formula	symmetry	system	expt.	theory	remark	result
Ge1 Mn1	P6/mmm, no. 191	-	Ge1 Mn1 (B20 cubic, P213): ordered moment 1.83 μB (for Mn, 10 K, neutron powder diffraction)	DFT (LDA)	-	DOS within ~0.2 eV of E_F 0.903 states/eV per atom; spin polarization around the Fermi energy 40.77 %; highest spin magnetic moment among all atomic sites 1.552 μ_B
V2CrMn	Fm-3m	-	-	DFT-HSE06	-	DOS within ~0.2 eV of E_F 0.574 states/eV per atom; mean Fermi speed 5.197 10⁵ m/s; VRH shear modulus G 95.79 GPa; modulus of elasticity (Hill average) 256.1 GPa; elastic constant C11 511.9 GPa; elastic constant C12 136.5 GPa
CdI2-type HfTe2	-	-1.6% [11-20] uniaxial strain	-	DFT (LDA)	-	DOS within ~0.2 eV of E_F 0.294 states/eV per atom; mean Fermi speed 4.542 10⁵ m/s; elastic strain energy 1.858 meV/atom; uniaxial tensile stress (negative in compression) -1.323 GPa
Sc1 Ti1 Zr6	P-6m2, no. 187	-	-	SCAN	-	DOS within ~0.2 eV of E_F 0.738 states/eV per atom
Y2C electride	-	under biaxial strain of +1.5% in the (10-10) plane	-	DFT-HSE06	-	DOS within ~0.2 eV of E_F 0.486 states/eV per atom; mean Fermi speed 3.949 10⁵ m/s
BaTiSe3	P63/mmc	-	-	vdW-DF-cx	doubtful	DOS within ~0.2 eV of E_F 0.362 states/eV per atom
SnZn3Se4	I4/mmm	-	-	DFT (LDA)	-	DOS within ~0.2 eV of E_F 0.211 states/eV per atom
CmPt2	Fd-3m	at 6 GPa	-	DFT-r2SCAN	-	DOS within ~0.2 eV of E_F 0.378 states/eV per atom; spin polarization around the Fermi energy 19.63 %; highest spin magnetic moment among all atomic sites 6.859 μ_B
Cu1 Gd1 Si1	P6_3/mmc, no. 194	under biaxial strain of -4.5% in the (10-10) plane	-	DFT-r2SCAN	-	DOS within ~0.2 eV of E_F 0.288 states/eV per atom; spin polarization around the Fermi energy 51.61 %; highest spin magnetic moment among all atomic sites 6.824 μ_B
Co1 In1 Sc3	P6_3/mmc, no. 194	-1.6% [1-100] uniaxial strain	-	DFT-PBEsol	-	DOS within ~0.2 eV of E_F 0.940 states/eV per atom; elastic strain energy 1.482 meV/atom; uniaxial tensile stress (negative in compression) -1.395 GPa
Nb2 Pt1 S6	C2/m, no. 12	under 3 GPa pressure	-	r²SCAN+D3(BJ)	-	DOS within ~0.2 eV of E_F 0.138 states/eV per atom
CaCoGe	P4/nmm	at 6 GPa	-	AM05	-	DOS within ~0.2 eV of E_F 0.664 states/eV per atom
AsTe	Fm-3m	-	-	DFT-HSE06	-	DOS within ~0.2 eV of E_F 0.460 states/eV per atom; mean Fermi speed 16.71 10⁵ m/s
As4 B1 Ga4 Sb1	R3m, no. 160	-	-	vdW-DF-C09	-	DOS within ~0.2 eV of E_F 0.048 states/eV per atom
Ba1 Si1 Zn2	R3m, no. 160	-	-	DFT-PBEsol	-	DOS within ~0.2 eV of E_F 0.472 states/eV per atom; mean Fermi speed 4.125 10⁵ m/s
Mo1 Nb1 Se6 W1	P3m1, no. 156	-	-	r²SCAN+SOC	-	DOS within ~0.2 eV of E_F 0.310 states/eV per atom
Fe2 Ni2 Pd1 Pt1	P4/mmm, no. 123	-	-	rev-vdW-DF2	-	DOS within ~0.2 eV of E_F 1.157 states/eV per atom; spin polarization around the Fermi energy -61.49 %; highest spin magnetic moment among all atomic sites 2.777 μ_B
Ge2 In4 La3	C2/m, no. 12	under biaxial strain of +1.5% in the (001) plane	-	DFT-HSE06	-	DOS within ~0.2 eV of E_F 0.314 states/eV per atom; elastic strain energy 5.981 meV/atom; mean in-plane stress σ_∥ (positive = tensile) 2.212 GPa
ordered InP0.8As0.2	R-3m, no. 166	-	-	DFT-PBEsol	doubtful	DOS within ~0.2 eV of E_F 0.467 states/eV per atom
Ag1 Hf1 V1	P4/nmm, no. 129	-	-	DFT (LDA)	-	DOS within ~0.2 eV of E_F 1.022 states/eV per atom
Se2 Te4 V3	P3m1, no. 156	non-spin-polarized	-	rev-vdW-DF2	-	DOS within ~0.2 eV of E_F 1.214 states/eV per atom; total energy referenced to the ferromagnetically initialised calculation 40.48 meV per V atom
Ti3 W5	Im-3m, no. 229	-	-	HSE03+SOC	-	DOS within ~0.2 eV of E_F 1.179 states/eV per atom
Au1 Ir2 Zr1	P4/mmm, no. 123	-	-	OFR2	-	DOS within ~0.2 eV of E_F 0.746 states/eV per atom; mean Fermi speed 3.400 10⁵ m/s
full-Heusler MnCo2Al	-	+1.5% biaxial strain in (001), no Poisson relaxation	-	DFT (LDA)	-	DOS within ~0.2 eV of E_F 0.576 states/eV per atom; mean Fermi speed 1.467 10⁵ m/s; spin polarization around the Fermi energy 82.49 %; highest spin magnetic moment among all atomic sites 2.508 μ_B; magnetocrystalline anisotropy energy (MAE, easy axis positive) -0.016 meV/atom; K_MCA (> 0 for an easy axis) -0.228 MJ/m³
Ag2 Au1 In1 Sc4	R-3m, no. 166	-	-	DFT-r2SCAN	-	DOS within ~0.2 eV of E_F 0.720 states/eV per atom; VRH shear modulus G 34.93 GPa; modulus of elasticity (Hill average) 92.94 GPa; elastic constant C11 148.9 GPa; elastic constant C12 72.07 GPa; elastic constant C13 52.56 GPa
C15b Laves phase CaMgNi4	-	-	-	r²SCAN-L	-	DOS within ~0.2 eV of E_F 1.098 states/eV per atom
ReFe2Si3	Cmmm	on the lattice of MnFe2Si3	-	vdW-DF2	-	DOS within ~0.2 eV of E_F 0.724 states/eV per atom; spin polarization around the Fermi energy -17.04 %; highest spin magnetic moment among all atomic sites 1.357 μ_B
S2 Se2 Sn1 W1	P-3m1, no. 164	-	-	optB86b-vdW	-	DOS within ~0.2 eV of E_F 0.301 states/eV per atom
Bi1 In3 Ni2	Fmm2, no. 42	-	-	WC	-	DOS within ~0.2 eV of E_F 0.493 states/eV per atom
Al3 Mn2 Zn3	Pmmm, no. 47	-	-	DFT-PBEsol	-	DOS within ~0.2 eV of E_F 0.339 states/eV per atom; spin polarization around the Fermi energy -14.63 %; highest spin magnetic moment among all atomic sites 2.439 μ_B
Cu2 F6 Li1	P321, no. 150	-	-	LAK	-	DOS within ~0.2 eV of E_F 0.252 states/eV per atom; spin polarization around the Fermi energy -100 %; highest spin magnetic moment among all atomic sites 1.042 μ_B
Ge3 Pb2	R3m, no. 160	in the Sn2Ge3 lattice	-	DFT-r2SCAN	-	DOS within ~0.2 eV of E_F 0.103 states/eV per atom